Simulation summary

| Compound | Space group | System | Theory | Remark | V/N [Å3/atom] | measured |
|---|---|---|---|---|---|---|
| LaIrPtSi$_2$ | P4/nmm | - | HSE06 | - | 17.7 | - |
| C$_6$H$_{10}$O$_3$ | P3$_2$ | at 8 GPa | r2SCAN+D3(BJ) | - | 6.4 | C6H10O3 (P32) at ambient pressure: volume = 8.81 Å³/atom (180 K, diffraction) |
| trigonal Hg6SSeTe4 | P3m1, #156 | - | MACE-MPA-0 (machine-learned potential) | - | 34.4 | - |
| Pd2AuIn | P4/mmm | - | r2SCAN | - | 16.6 | - |
| In5GaN5As | Cm | -2% biaxial strain in the (001) plane | PBEsol | - | 16.0 | - |
| ordered Sn$_{0.6}$Si$_{0.4}$ | R3m | uniaxial strain ε = -0.8% along [11$\bar{2}$0] | PBEsol | - | 28.3 | - |
| SrZn$_2$Sb$_2$ | P$\bar{3}$m1 | uniaxial strain ε = -1.2% along [1$\bar{1}$00] | r2SCAN | - | 27.1 | unstrained SrZn2Sb2 (P-3m1): volume = 27.06 Å³/atom (diffraction) |
| ordered Hg$_{0.5}$Mg$_{0.5}$Te | P3m1 | - | LDA | - | 32.8 | - |
| beta-MoSi2 | P6222 | -1.5% uniaxial strain along [11-20] | r2SCAN | - | 13.2 | unstrained MoSi2 (I4/mmm): volume = 13.42 Å³/atom (diffraction) |
| CSe$_2$ | Pbcn | - | SevenNet-0+D3(BJ) (machine-learned potential) | doubtful: it relaxed to a cell whose proportions differ from the given one's by over 8% | 31.9 | - |
| Nb$_3$Ag | Pm$\bar{3}$n | - | r2SCAN-L | - | 18.0 | - |
| CoNiV$_4$Se$_8$ | P$\bar{1}$ | at 15 GPa | PBEsol | - | 14.6 | - |
| Ti$_5$Mo$_4$Ni | P4/mmm | - | PBEsol | - | 14.9 | - |
| Zr5Ni2Au | P-4m2 | - | EAM (force field) | - | 19.6 | - |
| LaRuOsSi2 | I-4m2 | - | HSE06 | - | 17.7 | - |
| Nb$_8$Mn | I4/mmm | - | r2SCAN | - | 17.2 | - |